Relaxed structures from a DFT study of Ca on As's site in As2Se3 (P21/c)

They can include metastable forms and reference structures, such as a clean host or a free molecule. Learned potentials proposed many of the starting structures, and made any amorphous part.

A periodic cell (As47CaSe72, charge -1), relaxed in r2SCAN+rVV10:
120
Lattice="0.1042 9.9959 12.0943 -0.1042 9.9959 -12.0943 -12.9675 9.9959 -0.0064" pbc="T T T"
Se -2.471 12.023 -10.672
Se -6.446 15.918 -10.263
As -11.372 18.022 -9.295
As -3.876 13.025 -8.94
Se -4.479 10.899 -7.953
Se -13.025 20.882 -8.043
Se -12.765 17.008 -7.549
Se -8.431 17.019 -7.535
Se -2.291 13.773 -7.293
Se -6.6 13.8 -7.244
As -5.939 11.741 -6.212
As -1.524 11.752 -6.241
As -10.334 21.795 -6.205
As -2.654 8.229 -5.975
As -11.384 18.259 -5.957
As -7.029 18.247 -5.936
Se -2.06 6.183 -4.886
Se -10.723 16.218 -4.895
Se -6.369 16.202 -4.881
Se -2.099 16.161 -4.876
Se -0.194 12.881 -4.697
Se -8.874 12.997 -4.61
Se -4.517 12.982 -4.578
Se -8.947 22.981 -4.591
Se -4.179 9.143 -4.263
Se -12.878 19.081 -4.183
Se -8.551 19.098 -4.226
Se -4.224 19.103 -4.225
As -0.485 6.945 -3.208
As -4.769 7.026 -3.197
As -0.538 16.944 -3.199
As -9.138 16.983 -3.224
As -4.79 16.986 -3.209
Ca -2.125 11.518 -3.014
As -10.278 11.986 -2.894
As -6.002 12.02 -2.864
As -10.412 21.952 -2.863
As -6.022 21.986 -2.877
Se -2.254 4.095 -1.873
Se -10.866 14.103 -1.907
Se -6.578 14.129 -1.864
Se -10.942 24.061 -1.856
Se -2.216 14.148 -1.77
Se -6.209 7.997 -1.487
Se -1.902 7.953 -1.487
Se -10.529 17.987 -1.486
Se -6.211 17.988 -1.485
Se -1.908 18.028 -1.492
Se -0.079 1.212 -1.214
Se -8.698 11.205 -1.227
Se -4.452 11.244 -1.164
Se -12.915 21.027 -1.247
Se -8.769 21.183 -1.217
Se -4.441 21.197 -1.213
As -3.781 3.247 -0.16
As -12.374 13.257 -0.182
As -12.523 23.065 -0.212
As -8.151 23.232 -0.168
As -8.079 13.248 -0.139
As -3.685 13.359 -0.146
As -4.819 6.758 0.121
As -0.475 6.779 0.138
As -0.549 16.714 0.076
As -9.132 16.755 0.113
As -4.801 16.766 0.112
As -9.163 26.726 0.11
Se -8.514 8.795 1.149
Se -12.84 28.768 1.123
Se -4.16 8.813 1.159
Se -12.768 18.828 1.167
Se -8.495 18.805 1.17
Se -4.171 18.825 1.164
Se -10.956 12.02 1.373
Se -6.682 12.01 1.441
Se -6.72 22.022 1.435
Se -2.342 11.992 1.456
Se -10.963 22.03 1.492
Se -2.003 5.926 1.837
Se -10.65 15.893 1.823
Se -6.317 15.91 1.832
Se -2.046 15.908 1.825
Se -10.688 25.889 1.819
As -6.937 8.041 2.826
As -2.592 8.042 2.838
As -6.918 18.021 2.83
As -2.583 18.041 2.813
As -11.257 17.997 2.858
As -12.348 13.022 3.122
As -8.091 13.02 3.178
As -3.761 12.983 3.158
As -12.376 23.019 3.161
As -8.097 23.016 3.186
Se -8.663 10.912 4.185
Se -4.363 10.887 4.193
Se -0.005 10.916 4.203
Se -8.651 20.897 4.199
Se -4.005 7.024 4.551
Se -12.672 16.981 4.567
Se -8.307 17.001 4.569
Se -3.981 17.023 4.552
Se -10.753 13.832 4.748
Se -6.501 13.814 4.835
Se -2.219 13.789 4.849
Se -10.83 23.804 4.866
As -1.544 11.747 5.895
As -5.888 11.765 5.896
As -10.179 21.753 5.898
As -2.603 8.23 6.164
As -11.274 18.207 6.164
As -6.939 18.255 6.158
Se -10.629 16.153 7.213
Se -6.207 16.226 7.21
Se -4.489 12.99 7.501
Se -0.153 12.984 7.498
Se -12.787 19.055 7.88
Se -8.463 19.059 7.881
As -9.053 16.932 8.873
As -1.56 11.977 9.219
Se -6.496 14.099 10.225
Se -10.445 17.958 10.596

A periodic cell (As47CaSe72, charge +1), relaxed in r2SCAN+rVV10:
120
Lattice="0.1042 9.9959 12.0943 -0.1042 9.9959 -12.0943 -12.9675 9.9959 -0.0064" pbc="T T T"
Se -2.468 12.002 -10.664
Se -6.456 15.909 -10.25
As -11.361 18.067 -9.284
As -3.884 13.005 -8.942
Se -0.074 10.892 -8.055
Se -4.488 10.867 -7.971
Se -12.751 17.028 -7.549
Se -8.455 17.018 -7.527
Se -2.315 13.767 -7.278
Se -6.561 13.783 -7.204
As -1.574 11.717 -6.289
As -5.944 11.687 -6.224
As -10.451 21.792 -6.197
As -2.688 8.144 -6.02
As -7.048 18.239 -5.93
As -11.388 18.277 -5.949
Se -2.062 6.137 -4.886
Se -2.007 16.1 -4.87
Se -10.776 16.24 -4.871
Se -6.43 16.185 -4.871
Se -0.281 12.71 -4.62
Se -4.507 12.87 -4.556
Se -8.872 13.004 -4.598
Se -9.022 22.961 -4.559
Se -4.291 9.036 -4.349
Se -4.207 19.026 -4.195
Se -12.915 19.081 -4.152
Se -8.568 19.107 -4.222
Ca -2.287 11.038 -3.303
As -4.828 6.941 -3.209
As -0.519 6.939 -3.204
As -4.841 16.927 -3.205
As -0.453 16.94 -3.214
As -9.167 17.005 -3.215
As -10.289 11.993 -2.882
As -6.065 11.955 -2.867
As -10.365 22.009 -2.778
As -6.017 21.972 -2.839
Se -2.273 4.082 -1.879
Se -10.884 14.115 -1.911
Se -6.554 14.088 -1.875
Se -10.8 24.18 -1.804
Se -2.018 13.625 -1.655
Se -6.216 7.962 -1.488
Se -1.964 8.019 -1.528
Se -6.227 17.95 -1.48
Se -1.899 17.928 -1.506
Se -10.553 18.037 -1.493
Se -0.077 1.217 -1.21
Se -4.522 11.097 -1.168
Se -8.713 11.212 -1.207
Se -8.741 21.225 -1.156
Se -4.44 21.178 -1.186
Se -0.556 11.892 -0.989
As -12.403 13.277 -0.191
As -3.775 3.236 -0.147
As -8.093 13.265 -0.138
As -8.059 23.27 -0.109
As -3.843 13.14 -0.039
As -4.82 6.749 0.141
As -0.51 6.852 0.105
As -4.835 16.711 0.113
As -9.176 16.786 0.101
As -0.48 16.756 0.1
As -12.13 23.552 0.112
As -9.107 26.793 0.104
Se -4.17 18.764 1.145
Se -12.876 18.928 1.108
Se -12.835 28.813 1.148
Se -8.47 8.846 1.17
Se -4.192 8.804 1.198
Se -8.468 18.817 1.154
Se -10.975 12.071 1.384
Se -6.73 12.032 1.489
Se -10.902 22.01 1.513
Se -6.671 22.012 1.474
Se -2.515 11.996 1.599
Se -1.976 5.951 1.827
Se -6.359 15.875 1.832
Se -1.983 15.87 1.81
Se -10.747 15.999 1.795
Se -10.601 25.938 1.846
As -6.929 17.996 2.829
As -2.589 17.983 2.796
As -11.287 18.129 2.79
As -6.927 8.033 2.853
As -2.61 8.037 2.866
As -12.399 13.05 3.119
As -8.175 13.037 3.218
As -12.392 22.986 3.229
As -8.041 23.036 3.215
As -3.928 13.029 3.302
Se -8.755 10.922 4.212
Se -0.025 10.875 4.207
Se -8.655 20.915 4.195
Se -4.48 10.894 4.258
Se -3.993 16.929 4.512
Se -8.375 17 4.536
Se -12.652 17.067 4.519
Se -3.995 6.974 4.572
Se -10.847 13.856 4.795
Se -6.624 13.802 4.917
Se -2.232 13.77 4.872
Se -10.852 23.8 4.892
As -1.57 11.723 5.91
As -10.165 21.748 5.921
As -5.986 11.745 5.973
As -6.967 18.216 6.125
As -11.255 18.26 6.149
As -2.585 8.159 6.193
Se -10.608 16.195 7.189
Se -6.287 16.178 7.204
Se -4.519 12.963 7.518
Se -0.171 12.954 7.498
Se -12.778 19.071 7.877
Se -8.44 19.092 7.86
As -9.041 16.981 8.864
As -1.576 11.957 9.23
Se -6.463 14.105 10.244
Se -10.42 18.009 10.603

A periodic cell (As47CaSe72, charge +3), relaxed in r2SCAN+rVV10:
120
Lattice="0.1042 9.9959 12.0943 -0.1042 9.9959 -12.0943 -12.9675 9.9959 -0.0064" pbc="T T T"
Se -2.452 11.983 -10.617
Se -6.441 15.878 -10.262
As -11.343 18.027 -9.282
As -3.931 12.972 -8.905
Se -0.32 10.823 -7.948
Se -4.393 10.857 -7.837
Se -12.765 16.995 -7.569
Se -8.447 16.987 -7.529
Se -2.397 13.869 -7.251
Se -6.537 13.768 -7.194
As -5.979 11.674 -6.183
As -1.481 11.936 -6.178
As -10.17 21.561 -6.135
As -2.723 8.128 -6.032
As -11.391 18.227 -5.981
As -7.043 18.214 -5.94
Se -12.674 23.365 -5.233
Se -2.054 6.151 -4.884
Se -10.821 16.225 -4.847
Se -6.434 16.18 -4.85
Se -2.057 16.177 -4.827
Se -8.896 13.019 -4.573
Se -8.842 22.915 -4.6
Se -4.562 12.822 -4.486
Se -4.388 8.983 -4.392
Se -12.916 19.15 -4.202
Se -8.579 19.114 -4.249
Se -4.252 19.077 -4.21
As -4.884 6.9 -3.22
As -0.533 7.024 -3.214
Ca -2.481 10.795 -3.164
As -9.198 17.026 -3.214
As -4.866 16.983 -3.19
As -0.473 17.013 -3.198
As -10.335 12.014 -2.863
As -5.907 21.953 -2.857
As -6.168 11.962 -2.825
As -10.219 22.019 -2.788
Se -2.226 4.104 -1.873
Se -1.934 13.533 -1.915
Se -10.913 14.14 -1.868
Se -6.624 14.121 -1.866
Se -10.672 24.189 -1.821
Se -6.221 7.963 -1.484
Se -2.014 8.044 -1.535
Se -6.274 17.998 -1.478
Se -1.906 17.991 -1.485
Se -10.575 18.07 -1.495
Se -0.404 11.858 -1.279
Se -0.085 1.22 -1.193
Se -8.642 21.202 -1.165
Se -4.343 21.179 -1.182
Se -4.619 11.108 -1.115
Se -8.795 11.247 -1.139
As -3.733 13.172 -0.188
As -12.475 13.308 -0.2
As -3.728 3.254 -0.146
As -8.155 13.33 -0.137
As -7.97 23.25 -0.11
As -12.095 23.522 0.021
As -4.812 6.741 0.131
As -0.51 6.887 0.097
As -4.884 16.748 0.105
As -9.216 16.801 0.104
As -0.494 16.788 0.097
As -9.097 26.803 0.097
Se -12.896 18.948 1.129
Se -8.443 8.837 1.186
Se -4.199 8.791 1.203
Se -8.541 18.823 1.181
Se -4.222 18.783 1.166
Se -12.805 28.821 1.166
Se -2.387 12.037 1.441
Se -11.107 12.067 1.483
Se -6.724 12.13 1.47
Se -10.888 22.02 1.456
Se -6.611 21.974 1.488
Se -1.976 5.952 1.802
Se -6.406 15.895 1.821
Se -2.005 15.882 1.781
Se -10.81 15.983 1.783
Se -10.598 25.916 1.822
As -6.989 18 2.842
As -2.631 17.977 2.787
As -11.308 18.108 2.802
As -6.902 7.993 2.858
As -2.605 8.029 2.865
As -12.701 12.918 3.062
As -8.059 13.087 3.246
As -3.786 13.062 3.195
As -12.353 23.012 3.195
As -8.008 23.017 3.208
Se -8.649 10.912 4.144
Se -4.335 10.916 4.15
Se 0.012 10.9 4.172
Se -8.633 20.91 4.213
Se -4.02 16.919 4.503
Se -8.431 16.975 4.538
Se -12.665 17.05 4.55
Se -3.997 6.974 4.575
Se -2.148 13.8 4.815
Se -6.471 13.8 4.898
Se -10.8 23.813 4.857
Se -11.106 13.642 5.01
As -5.807 11.723 5.912
As -1.524 11.747 5.879
As -10.167 21.761 5.916
As -7.006 18.193 6.11
As -11.274 18.302 6.147
As -2.616 8.208 6.189
Se -6.37 16.154 7.213
Se -10.588 16.263 7.205
Se -4.413 12.97 7.495
Se -0.145 12.987 7.484
Se -12.787 19.128 7.874
Se -8.439 19.128 7.857
As -9.027 17.037 8.892
As -1.553 11.975 9.211
Se -6.377 14.083 10.234
Se -10.417 18.046 10.625

A periodic cell (As23CaSe36, charge +1), relaxed in r2SCAN+rVV10 with forces of up to 0.15 eV/Å left:
60
Lattice="0 9.9959 0 0.1042 0 12.0943 12.9675 0 0.0064" pbc="T T T"
As 3.73 6.844 0.095
As 8.052 6.802 0.135
As 12.382 6.832 0.139
Se 8.735 8.829 1.198
Se 12.954 8.845 1.243
Se 4.387 8.882 1.162
Se 10.6 1.981 1.548
Se 6.311 2.143 1.461
Se 2.141 1.75 1.575
Se 10.893 5.895 1.824
Se 2.201 5.977 1.791
Se 6.512 5.961 1.831
As 1.631 8.073 2.84
As 5.936 8.08 2.834
As 10.287 7.998 2.855
As 0.552 2.887 3.088
As 9.182 3.022 3.249
As 4.97 3.138 3.262
Se 12.951 0.797 4.144
Se 8.562 0.89 4.21
Se 4.357 1.016 4.225
Se 8.89 6.932 4.557
Se 0.256 7.018 4.56
Se 4.533 7.05 4.556
Se 2.078 3.821 4.713
Se 10.823 3.737 4.872
Se 6.562 3.88 4.933
As 11.483 1.669 5.894
As 2.703 1.832 5.887
As 7.132 1.778 5.945
As 10.354 8.091 6.118
As 1.617 8.291 6.139
As 5.926 8.292 6.145
Se 2.245 6.251 7.195
Se 10.948 6.081 7.275
Se 6.597 6.27 7.251
Se 12.875 2.649 7.508
Se 4.108 3.044 7.492
Se 8.639 2.95 7.581
Se 8.793 9.082 7.776
Se 4.413 9.157 7.853
Se 0.101 9.05 7.965
As 12.506 6.901 8.921
As 8.168 7.022 8.921
As 3.818 7.054 8.873
Ca 10.894 1.022 8.961
As 2.728 2.093 9.275
As 7.083 2.076 9.264
Se 2.132 4.319 10.056
Se 11.291 3.739 10.32
Se 6.596 4.211 10.253
Se 11.077 8.028 10.591
Se 2.434 8.093 10.603
Se 6.785 8.07 10.622
Se 8.664 1.268 10.95
Se 4.408 1.356 10.88
As 0.39 3.854 11.667
Se 0.77 1.505 11.846
As 9.528 3.292 12.005
As 5.03 3.387 11.965

A periodic cell (As23CaSe36, charge +3), relaxed in r2SCAN+rVV10 with forces of up to 0.16 eV/Å left:
60
Lattice="0 9.9959 0 0.1042 0 12.0943 12.9675 0 0.0064" pbc="T T T"
As 3.893 6.921 0.031
As 12.304 6.872 0.077
As 1.038 4.055 0.24
As 8.036 6.747 0.16
Se 0.042 8.892 1.131
Se 8.648 8.781 1.247
Se 4.374 8.87 1.283
Se 10.711 2.014 1.467
Se 1.948 2.198 1.458
Se 6.373 1.982 1.6
Se 2.327 5.836 1.755
Se 6.485 5.873 1.837
Se 10.87 5.912 1.772
As 1.541 7.963 2.764
As 10.255 7.978 2.85
As 5.926 7.96 2.914
As 9.249 2.938 3.25
As 0.426 2.981 3.249
As 5.011 3.036 3.324
Se 12.886 0.825 4.21
Se 8.777 0.805 4.285
Se 4.316 0.923 4.278
Se 8.899 6.841 4.537
Se 0.203 6.939 4.526
Se 4.47 6.896 4.564
Se 10.792 3.801 4.921
Se 1.945 3.706 5.046
Se 6.632 3.72 4.971
As 2.806 1.638 6.017
As 7.212 1.621 5.959
As 11.601 1.833 6.006
As 5.896 8.109 6.138
As 10.277 8.055 6.109
As 1.633 8.194 6.093
Se 0.238 3.186 7.344
Se 6.459 6.074 7.287
Se 11.009 6.105 7.265
Se 2.203 6.212 7.273
Se 8.614 2.811 7.646
Se 4.196 2.924 7.602
Se 8.578 8.881 7.711
Se 4.433 9.1 7.827
Se 0.147 9.126 7.892
Ca 10.544 0.655 8.863
As 8.058 6.831 8.916
As 3.831 7.033 8.883
As 12.525 7.009 8.905
As 7.04 1.945 9.324
As 2.846 2.096 9.468
Se 12.482 2.599 9.756
Se 6.594 4.088 10.318
Se 10.786 4.171 10.272
Se 2.615 4.337 10.422
Se 10.979 8.022 10.547
Se 6.762 7.986 10.627
Se 2.498 8.111 10.628
Se 8.61 1.115 11.02
Se 4.435 1.2 11.042
As 9.377 3.19 12.002
As 5.112 3.249 12.089

A periodic cell (As23CaSe36, charge +3), relaxed in r2SCAN+rVV10 with forces of up to 0.16 eV/Å left:
60
Lattice="0 9.9959 0 0.1042 0 12.0943 12.9675 0 0.0064" pbc="T T T"
As 8.076 6.795 0.134
As 3.76 6.85 0.113
As 12.451 6.858 0.15
Se 8.75 8.804 1.229
Se 4.393 8.87 1.215
Se 0.065 8.859 1.263
Se 10.737 1.948 1.511
Se 6.324 2.204 1.481
Se 1.914 1.737 1.668
Se 2.2 5.926 1.783
Se 6.519 5.944 1.821
Se 10.935 5.88 1.779
As 1.691 8.016 2.855
As 5.959 8.044 2.865
As 10.326 7.963 2.852
As 0.112 2.774 3.018
As 9.132 2.998 3.212
As 5.049 3.177 3.287
Se 12.641 0.753 4.228
Se 8.684 0.859 4.244
Se 4.448 1.008 4.174
Se 8.921 6.924 4.559
Se 0.302 6.979 4.587
Se 4.545 7 4.572
Se 10.701 3.866 4.843
Se 6.724 3.846 4.905
Se 1.834 3.603 4.978
As 2.956 1.597 5.957
As 7.202 1.732 5.958
As 11.537 1.92 5.987
As 10.361 8.114 6.112
As 5.965 8.226 6.144
As 1.685 8.286 6.107
Se 0.392 3.336 6.841
Se 2.297 6.31 7.247
Se 6.596 6.214 7.278
Se 10.995 6.16 7.312
Se 4.28 2.947 7.496
Se 8.624 2.903 7.644
Se 8.735 9.06 7.743
Se 0.18 9.169 7.926
Se 4.495 9.189 7.854
As 8.17 7.005 8.93
As 12.566 7.045 8.924
As 3.884 7.111 8.912
Ca 10.775 0.77 9.046
As 2.832 2.078 9.283
As 7.066 2.055 9.338
Se 11.471 3.582 10.047
Se 2.276 4.331 10.013
Se 6.597 4.222 10.277
Se 2.476 8.12 10.628
Se 6.812 8.08 10.64
Se 11.1 8.061 10.617
Se 8.674 1.25 11.034
Se 4.412 1.352 10.965
As 0.469 3.835 11.518
Se 0.79 1.488 11.77
As 9.744 3.28 11.84
As 5.033 3.429 11.977

A periodic cell (As23CaSe36, atomic moments summing to 0.6 μB), relaxed in r2SCAN+rVV10:
60
Lattice="0 9.9959 0 0.1042 0 12.0943 12.9675 0 0.0064" pbc="T T T"
As 12.416 6.819 0.149
As 3.731 6.805 0.15
As 8.075 6.751 0.178
Se 4.407 8.847 1.203
Se 8.716 8.807 1.222
Se 0.042 8.903 1.162
Se 10.569 2.038 1.524
Se 2.097 2.138 1.463
Se 6.26 2.072 1.509
Se 6.529 5.925 1.878
Se 10.932 5.943 1.868
Se 2.178 6.001 1.855
As 1.616 8.137 2.849
As 5.945 8.041 2.887
As 10.301 8.041 2.878
As 9.127 3.016 3.228
As 0.646 3.095 3.162
As 4.843 3.064 3.272
Se 0.109 0.923 4.045
Se 4.28 0.935 4.247
Se 8.494 0.877 4.176
Se 8.917 6.944 4.576
Se 4.529 7.02 4.604
Se 0.239 7.07 4.577
Se 10.746 3.719 4.869
Se 2.178 3.879 4.86
Se 6.429 3.816 4.954
As 11.504 1.643 5.797
As 7.053 1.725 5.929
As 2.67 1.81 5.931
As 10.355 8.086 6.168
As 5.94 8.234 6.195
As 1.593 8.285 6.215
Se 10.938 6.047 7.283
Se 2.238 6.226 7.251
Se 6.641 6.198 7.266
Se 12.827 2.607 7.466
Se 8.553 2.892 7.571
Se 4.099 2.983 7.561
Se 8.778 9.055 7.819
Se 4.451 9.108 7.913
Se 0.07 9.027 8.01
As 3.829 6.995 8.912
As 8.201 6.963 8.945
Ca 10.793 1.131 8.958
As 12.484 6.857 8.952
As 2.706 2.004 9.301
As 7.007 1.997 9.262
Se 6.509 4.132 10.243
Se 2.17 4.151 10.241
Se 10.974 3.788 10.309
Se 2.455 8.041 10.634
Se 6.789 7.977 10.65
Se 11.059 7.969 10.614
Se 4.338 1.263 10.946
Se 8.533 1.176 10.98
Se 12.774 1.416 11.083
As 4.988 3.31 11.999
As 9.355 3.26 11.964
As 0.706 3.369 12.029

A periodic cell (As23CaSe36, charge +3), relaxed in HSE06:
60
Lattice="0 9.9959 0 0.1042 0 12.0943 12.9675 0 0.0064" pbc="T T T"
As 3.755 6.871 0.121
As 12.439 6.92 0.117
As 8.055 6.733 0.164
Se 8.678 8.757 1.237
Se 4.42 8.859 1.237
Se 0.054 8.968 1.15
Se 10.572 2.031 1.495
Se 1.968 2.128 1.538
Se 6.315 2.13 1.541
Se 6.496 5.904 1.833
Se 2.177 6.037 1.79
Se 10.965 5.961 1.768
As 10.299 7.999 2.832
As 1.619 8.135 2.801
As 5.939 7.985 2.884
As 0.344 2.947 3.125
As 9.116 3.015 3.227
As 5.008 3.125 3.309
Se 12.764 0.842 4.096
Se 4.369 0.969 4.192
Se 8.719 0.882 4.259
Se 8.952 6.896 4.526
Se 0.266 7.063 4.532
Se 4.494 6.976 4.56
Se 10.714 3.865 4.819
Se 6.6 3.757 4.984
Se 1.861 3.606 5.081
As 7.15 1.637 5.93
As 11.559 1.897 5.854
As 2.939 1.554 6.01
As 5.919 8.146 6.139
As 10.32 8.064 6.122
As 1.627 8.278 6.13
Se 0.356 3.277 6.865
Se 6.508 6.139 7.282
Se 11.012 6.126 7.292
Se 2.236 6.293 7.261
Se 8.547 2.744 7.642
Se 4.218 2.92 7.557
Se 8.645 8.915 7.721
Se 4.471 9.121 7.837
Se 0.122 9.137 7.913
As 8.106 6.878 8.915
As 12.537 7.027 8.916
As 3.831 7.075 8.906
Ca 10.564 0.715 8.979
As 6.965 1.909 9.309
As 2.833 2.047 9.362
Se 11.108 3.479 10.208
Se 6.535 4.072 10.242
Se 2.396 4.217 10.319
Se 6.789 7.941 10.634
Se 11.039 7.997 10.576
Se 2.489 8.117 10.629
Se 12.68 1.869 10.854
Se 8.473 1.075 11.035
Se 4.363 1.267 11.04
As 9.347 3.142 11.927
As 5.042 3.344 12.012
As 0.9 3.587 12.087

A periodic cell (As23CaSe36, charge +2, net moment 1 μB), relaxed in HSE06:
60
Lattice="0 9.9959 0 0.1042 0 12.0943 12.9675 0 0.0064" pbc="T T T"
As 0.831 3.632 0.028
As 3.799 6.869 0.112
As 12.474 6.88 0.1
As 8.107 6.727 0.165
Se 0.037 8.941 1.132
Se 8.765 8.754 1.219
Se 4.485 8.875 1.193
Se 6.261 2.102 1.531
Se 2.094 2.185 1.469
Se 10.483 2.035 1.581
Se 6.543 5.925 1.834
Se 11.017 5.95 1.79
Se 2.23 6.087 1.795
As 10.365 7.995 2.838
As 1.645 8.2 2.778
As 5.993 8.021 2.861
As 0.612 3.103 3.176
As 9.054 3.013 3.287
As 4.896 3.113 3.281
Se 0.069 0.912 3.963
Se 8.483 0.876 4.19
Se 4.25 0.998 4.216
Se 9.022 6.87 4.532
Se 0.322 7.127 4.523
Se 4.551 7.037 4.552
Se 10.704 3.691 4.924
Se 2.079 3.855 4.915
Se 6.465 3.775 4.984
As 11.454 1.559 5.656
As 7.032 1.667 5.943
As 2.724 1.796 5.922
As 10.414 8.012 6.131
As 5.971 8.195 6.15
As 1.681 8.311 6.15
Se 2.276 6.288 7.231
Se 11.08 6.042 7.289
Se 6.594 6.174 7.256
Se 12.774 2.505 7.356
Se 4.129 2.964 7.543
Se 8.526 2.762 7.589
Se 8.788 8.922 7.741
Se 4.503 9.109 7.847
Se 0.14 9.088 7.928
Ca 10.657 0.925 8.906
As 8.184 6.885 8.909
As 3.877 7.044 8.882
As 12.583 6.966 8.922
As 6.988 1.922 9.292
As 2.785 2.056 9.328
Se 6.553 4.07 10.239
Se 2.326 4.219 10.26
Se 11.007 3.585 10.401
Se 6.851 7.931 10.624
Se 11.094 7.97 10.563
Se 2.531 8.085 10.605
Se 8.505 1.083 11.004
Se 4.346 1.279 10.981
Se 12.536 1.934 11.059
As 9.234 3.134 12.043
As 5.031 3.332 11.991

A periodic cell (As23CaSe36, charge +1), relaxed in HSE06:
60
Lattice="0 9.9959 0 0.1042 0 12.0943 12.9675 0 0.0064" pbc="T T T"
As 0.852 3.635 0.05
As 3.803 6.866 0.122
As 12.477 6.877 0.116
As 8.113 6.737 0.171
Se 0.04 8.957 1.122
Se 8.767 8.777 1.202
Se 4.493 8.885 1.179
Se 6.261 2.086 1.526
Se 2.101 2.156 1.464
Se 10.472 2.021 1.588
Se 6.554 5.934 1.843
Se 11.012 5.97 1.811
Se 2.247 6.1 1.817
As 10.35 8.025 2.843
As 1.639 8.222 2.778
As 6.004 8.043 2.851
As 0.625 3.079 3.183
As 9.055 3.033 3.281
As 4.871 3.092 3.273
Se 0.085 0.922 4.037
Se 8.452 0.897 4.189
Se 4.253 0.99 4.243
Se 8.992 6.914 4.525
Se 0.322 7.138 4.516
Se 4.569 7.059 4.548
Se 10.735 3.708 4.854
Se 2.141 3.874 4.858
Se 6.431 3.797 4.97
As 11.48 1.645 5.766
As 7.019 1.699 5.937
As 2.664 1.815 5.917
As 10.402 8.039 6.131
As 5.987 8.218 6.148
As 1.659 8.314 6.17
Se 11.042 6.035 7.241
Se 6.621 6.193 7.244
Se 2.289 6.272 7.211
Se 12.756 2.561 7.482
Se 4.093 2.961 7.543
Se 8.532 2.8 7.568
Se 8.801 8.953 7.76
Se 4.506 9.092 7.853
Se 0.12 9.012 7.96
Ca 10.772 0.964 8.843
As 8.204 6.904 8.905
As 12.569 6.868 8.9
As 3.875 7.021 8.874
As 7.012 1.944 9.268
As 2.76 2.053 9.329
Se 6.568 4.077 10.244
Se 2.333 4.217 10.268
Se 11.021 3.59 10.422
Se 6.855 7.927 10.623
Se 11.114 7.933 10.551
Se 2.528 8.058 10.601
Se 8.541 1.089 10.957
Se 4.366 1.279 10.952
Se 12.544 1.947 11.115
As 9.24 3.122 12.047
As 5.037 3.316 11.988

A periodic cell (As23CaSe36, net moment 1 μB), relaxed in HSE06:
60
Lattice="0 9.9959 0 0.1042 0 12.0943 12.9675 0 0.0064" pbc="T T T"
As 12.37 6.805 0.128
As 3.749 6.787 0.155
As 8.097 6.784 0.167
Se 4.399 8.832 1.188
Se 8.729 8.831 1.205
Se 12.973 8.878 1.152
Se 1.989 2.063 1.456
Se 6.257 2.112 1.491
Se 10.601 2.051 1.492
Se 2.166 6.013 1.821
Se 10.886 5.98 1.846
Se 6.554 5.968 1.851
As 1.611 8.127 2.807
As 5.964 8.067 2.848
As 10.302 8.074 2.858
As 0.602 3.032 3.161
As 9.236 3.007 3.241
As 4.889 3.078 3.253
Se 0.062 0.907 4.125
Se 8.58 0.916 4.218
Se 4.336 0.977 4.25
Se 0.271 7.075 4.547
Se 8.938 7.026 4.575
Se 4.595 7.066 4.588
Se 2.158 3.835 4.82
Se 10.796 3.714 4.924
Se 6.504 3.826 4.892
As 11.544 1.666 5.898
As 2.757 1.821 5.915
As 7.108 1.77 5.928
As 1.624 8.246 6.197
As 10.379 8.161 6.162
As 5.98 8.257 6.192
Se 2.258 6.202 7.232
Se 10.912 6.118 7.258
Se 6.718 6.251 7.253
Se 4.167 3.023 7.504
Se 12.878 2.676 7.551
Se 8.537 2.949 7.578
Se 8.855 9.106 7.84
Se 0.082 8.995 7.942
Se 4.458 9.052 7.895
As 3.851 6.949 8.879
As 12.455 6.88 8.931
As 8.26 7.022 8.936
Ca 10.799 1.359 9.141
As 2.816 1.974 9.231
As 7.034 2.05 9.282
Se 2.139 4.041 10.239
Se 10.939 3.999 10.343
Se 6.488 4.152 10.275
Se 2.501 7.968 10.608
Se 6.832 7.991 10.636
Se 11.072 7.984 10.6
Se 0.302 1.041 10.71
Se 4.392 1.25 10.912
Se 8.546 1.279 11.013
As 0.583 3.099 11.863
As 4.964 3.293 11.98
As 9.394 3.364 11.977

A periodic cell (As23CaSe36, charge -1), relaxed in HSE06:
60
Lattice="0 9.9959 0 0.1042 0 12.0943 12.9675 0 0.0064" pbc="T T T"
As 3.777 6.754 0.169
As 8.141 6.78 0.169
As 12.404 6.761 0.152
Se 0.121 8.812 1.168
Se 4.416 8.807 1.192
Se 8.771 8.836 1.193
Se 10.562 2.049 1.478
Se 2.025 2.104 1.457
Se 6.209 2.069 1.466
Se 2.231 5.946 1.849
Se 6.601 5.972 1.858
Se 10.895 5.973 1.87
As 5.995 8.07 2.85
As 1.637 8.046 2.86
As 10.345 8.087 2.852
As 0.647 3.075 3.142
As 4.833 3.039 3.235
As 9.159 3.016 3.185
Se 0.061 0.955 4.083
Se 8.525 0.927 4.194
Se 4.303 0.952 4.267
Se 0.268 7.028 4.591
Se 4.645 7.057 4.597
Se 8.966 7.073 4.579
Se 10.722 3.747 4.843
Se 2.215 3.853 4.806
Se 6.437 3.829 4.877
As 11.527 1.731 5.836
As 2.704 1.83 5.926
As 7.066 1.783 5.911
As 1.631 8.224 6.21
As 10.41 8.197 6.173
As 6.008 8.262 6.21
Se 10.945 6.139 7.247
Se 2.286 6.184 7.25
Se 6.77 6.253 7.249
Se 12.846 2.808 7.425
Se 4.091 2.98 7.551
Se 8.495 2.961 7.561
Se 4.477 9.037 7.91
Se 8.897 9.127 7.861
Se 0.127 9.002 7.958
As 3.877 6.927 8.895
As 12.489 6.883 8.936
As 8.311 7.03 8.934
Ca 10.937 1.489 9.128
As 2.652 1.955 9.26
As 7.018 2.035 9.269
Se 2.101 4.051 10.24
Se 6.453 4.122 10.276
Se 10.884 4.098 10.36
Se 2.52 7.939 10.627
Se 6.869 7.977 10.635
Se 11.13 7.974 10.626
Se 0.158 1.027 10.873
Se 4.301 1.22 10.893
Se 8.582 1.273 10.953
As 0.537 3.075 11.875
As 4.905 3.251 11.961
As 9.356 3.358 11.959
